How well do first-principles methods describe quadruple perovskite DyCu3Fe4O12?

Volume: expt.: 9.78 Å³/atom (300 K, diffraction) | calculated: r2SCAN+U 9.97 Å³/atom